First-principles data

[LDA] aluminum niobate (AlNbO4) (P-4m2): ΔH_f = -3.10 eV per atom
[rev-vdW-DF2] PtGeO2 (P4mm): ΔH_f = -0.55 eV per atom
[rev-vdW-DF2] SnZnO2 (P4mm): ΔH_f = -1.29 eV per atom
[PBE+D3(BJ)] SnCuO2 (P4mm): ΔH_f = -0.82 eV per atom
[PBEsol] In4AlBN6 (P3m1): ΔH_f = -0.10 eV per atom
[SevenNet-l3i5 (machine-learned potential)] NaTl-type LiGa: ΔH_f = -0.32 eV per atom [experiment: formation enthalpy -0.36 eV per atom (by direct reaction calorimetry)]
[PBEsol] Ru2AuGa (P4/mmm): ΔH_f = 0.12 eV per atom
[PBE] Ga2PSb (Ima2): ΔH_f = -0.21 eV per atom
[LDA] lead zirconate (PbZrO3) (P4mm) (remark: doubtful: it includes the strain energy of another functional's geometry): ΔH_f = -2.85 eV per atom
[PBE] Cu2InGaO4 (P2/m): ΔH_f = -1.15 eV per atom
[PBEsol] Bi2GaInS6 (P-6m2): ΔH_f = -0.39 eV per atom
[PET-OMat-S (machine-learned potential)] Pt2Pd4Ge2Si (Pm): ΔH_f = -0.55 eV per atom
[BLYP] Sr2SnNbO6 (P4/mmm): ΔH_f = -2.62 eV per atom
[r2SCAN] Pt2Ni2GeSi3 (Pm) (remark: doubtful: it includes the strain energy of another functional's geometry): ΔH_f = -0.53 eV per atom
[PBE] zinc metastannate (ZnSnO3) (Pnma): ΔH_f = -1.50 eV per atom
[r2SCAN] Ta2SiGe (Immm): ΔH_f = -0.13 eV per atom